{"formula": "tetragonal TiAuCu₂", "sg": "P4/mmm", "case": "-3% biaxial strain in the (001) plane", "xc": "PBEsol", "net spin moment [μ_B/atom]": 0.14}
{"formula": "monoclinic CrFeBr₄", "sg": "Cm", "xc": "LDA", "net spin moment [μ_B/atom]": 1.31}
{"formula": "tetragonal FeCoO₂", "sg": "P4/mmm", "case": "+1.5% biaxial strain in the (001) plane", "xc": "PBEsol", "remark": "not the ground state", "net spin moment [μ_B/atom]": 1.72}
{"formula": "rhombohedral AgCrS₂", "sg": "R3m", "case": "+2% biaxial strain in the (0001) plane, other dimensions held", "xc": "PBEsol", "net spin moment [μ_B/atom]": 0.75}
{"formula": "orthorhombic VOCl", "sg": "Pmmn", "case": "+2.25% biaxial strain in the (001) plane, other dimensions held", "xc": "r²SCAN+rVV10", "net spin moment [μ_B/atom]": 0.67}
{"formula": "rhombohedral ScZn₃CrO₆", "sg": "R3m", "xc": "r2SCAN", "net spin moment [μ_B/atom]": 0.27}
{"formula": "orthorhombic PdNi₃", "sg": "Cmmm", "xc": "r2SCAN", "net spin moment [μ_B/atom]": 0.65, "experimental value": "Ni0.75Pd0.25 (alloy, Fm-3m): saturation moment per atom = 0.59 μB"}
{"formula": "tetragonal CuZnO₂", "sg": "P4̄m2", "xc": "WC", "remark": "doubtful: a missing or small moment may come from starting with too little spin, or none", "net spin moment [μ_B/atom]": 0.00}